Calculated properties

Task: estimate the HSE12s result for orthorhombic PtAl (Pmmn).
Answer: calculated bandgap 0.00 eV
Measurements on PtAl (P213) find a band gap of 0 eV (a metal, no gap).